DFT results

formula, symmetry, system, functional, remark, result, observed
ordered Sn0.5Si0.5O2, #5, "ε_[100] = +1%, uniaxial", PBE, -, mean atomic volume 19.0 Å3/atom, -
diamond cubic Si, Fd-3m, -, SCAN, -, Poisson's ratio from the Hill-averaged bulk and shear moduli 0.212; empirical-model Hv 10.44 GPa; longitudinal acoustic velocity (polycrystalline average) 9.001 km s⁻¹; v_t (polycrystal) 5.439 km s⁻¹; Debye temperature from elastic constants 659.9 K, "Poisson's ratio 0.27 (diamond, single crystal, 300 K), microindentation hardness 1150 kgf/mm², longitudinal speed of sound 8.4 km/s (298 K), transverse speed of sound 5.33 km/s, Debye temperature 640 K"
YScAlN3, Imm2, +1.2% biaxial strain in the (001) plane, r2SCAN, -, "orientationally averaged effective hole mass (harmonic average) 0.429 mₑ; E_strained − E_unstrained 4.315 meV atom⁻¹; average in-plane normal stress (+ tensile, − compressive) 5.135 GPa", -
HfSeTe, -, two-dimensional structure, HSE06, doubtful: this k-mesh is coarse for a metal, VBM depth below vacuum 5.11 eV, -
SbAs7, Pm, +1.5% biaxial strain in the (100) plane, PBE+D3(BJ), -, "E_strained − E_unstrained 2.419 meV atom⁻¹; average in-plane normal stress (+ tensile, − compressive) 1.153 GPa", -
Rb2NaAgTi2O6, C2, +4.5% shear strain between [001] and [010], PET-OMAD-S (machine-learned potential), -, E_strained − E_unstrained 1.959 meV atom⁻¹; shear stress 1.123 GPa, -
LiHfZr2, Pmm2, "+1.5% uniaxial strain along [001], other dimensions held", PBEsol, -, D(E) averaged from about 0.2 eV below to about 0.2 eV above E_F 1.242 states/eV per atom; average Fermi velocity 2.441 10⁵ m/s; E_strained − E_unstrained 0.973 meV atom⁻¹; uniaxial normal stress (compression negative) 1.264 GPa, -
GeSi2, C2/m, -3% uniaxial strain along [100], GFN1-xTB (tight binding), -, E_strained − E_unstrained 6.726 meV atom⁻¹; uniaxial normal stress (compression negative) -3.120 GPa, -
VTa2NbO8, #35, "biaxial ε_∥ = +1%, (001) plane", PBEsol, -, cell length a 6.798 Å; b lattice parameter 6.864 Å; cell parameter along the c axis 5.900 Å; ρ_calc 7.645 g cm⁻³; mean nearest-neighbour (NN) spacing 2.004 Å; shortest O–X distance (X in the first shell) 1.986 Å, -
In3AlGa2N6, #157, -, vdW-DF-cx, doubtful: it includes the strain energy of another functional's geometry, ΔE_f -0.50 eV per atom, -
CuNi3, Pm-3m, -, PBEsol, without LO-TO splitting, maximum zone-center phonon frequency (no LO-TO splitting) 294 cm⁻¹, -
lead zirconate, #221, lattice parameters set to PbTiO3 values, PBEsol, -, lowest zone-centre optic mode frequency (negative when imaginary) -220.4 cm⁻¹, -
CdI2-type iron(II) bromide, #164, -, LAK, -, magnetization M 1.33 μB per atom, "saturation moment per atom 1.416 μB (in a saturating field, 4.2 K, magnetization above the metamagnetic transition at 3.15 T)"
B2 lead selenide, -, -, rev-vdW-DF2, -, ρ_calc 8.990 g cm⁻³; mean nearest-neighbour (NN) spacing 3.250 Å; cell length a 3.753 Å; minimum distance from Pb to any other atom 3.250 Å, "PbSe (clausthalite, cubic, Fm-3m): density 8.1 g/cm³ (single crystal)"
Si2CO6, #5, -, LDA, -, shortest O–X distance (X in the first shell) 1.377 Å; distance from O to its farthest first-shell neighbor 1.609 Å, -
GeSSe, #156, -, PBE+D3(BJ), -, cell length a 3.506 Å; cell parameter along the c axis 5.849 Å; ρ_calc 4.899 g cm⁻³; mean nearest-neighbour (NN) spacing 2.480 Å, GeSSe (α): density 4 g/cm³